Calculated properties

- ordered InP0.8As0.2 (No. 82): HSE06 hybrid DFT calculated lowest direct bandgap 1.252 eV
- CdZnSiO4 (No. 26), 4 GPa: HSE06@PBE calculated lowest direct bandgap 3.179 eV
- GeZnO2 (P3m1): B3LYP calculated lowest direct bandgap 2.033 eV
- ZrSnSe4 (No. 74): r2SCAN meta-GGA (remark: doubtful: the gap is so narrow that the bands may be crossed or inverted) calculated lowest direct bandgap 0.044 eV
- SnGeS3Se (P1), -1.5% biaxial strain in the (001) plane: HSE06@PBE calculated lowest direct bandgap 2.848 eV
- NbVO5 (No. 8), -2.4% (001) biaxial strain: HSE06+D3(BJ)-ATM calculated lowest direct bandgap 3.687 eV
- Al3As2Sb (I-4m2): B3LYP calculated lowest direct bandgap 2.440 eV
- wurtzite CdS, sheared by +2.25% between the [0001] and [1-100] axes: DFT (PBEsol) calculated lowest direct bandgap 1.071 eV [experiment: unstrained CdS (wurtzite, P63mc): band gap = 2.5 eV (bulk)]
- MgCd7S6Se2 (P3m1): r2SCAN+D4 calculated lowest direct bandgap 1.286 eV
- CuInGeS4 (No. 82), under biaxial strain of +2.4% in the (001) plane, other dimensions fixed: DFT-LDA calculated lowest direct bandgap 1.135 eV
- cubic CaSnO3: DFT (PBEsol) calculated lowest direct bandgap 2.338 eV
- BeZnSeTe (No. 156), +3% (0001) biaxial strain: HSE06@PBE calculated lowest direct bandgap 2.098 eV
- ordered W0.25Mo0.75Se2 (No. 187), under uniaxial strain of +1% in the [1-100] direction: PBE+D3(BJ) calculated lowest direct bandgap 1.325 eV
- Al3P2As (Imm2), -1.5% uniaxial strain along [001]: GW (G0W0@PBE) calculated lowest direct bandgap 2.313 eV
- WS3 (No. 113): PBE+D3(BJ) calculated lowest direct bandgap 1.100 eV
- GaAlO3 (Cm), +3% biaxial strain in the (100) plane: r2SCAN meta-GGA calculated lowest direct bandgap 3.890 eV [experiment: GaAlO3 (alloy, R-3c): band gap = 6.45 eV (film, XPS energy-loss onset)]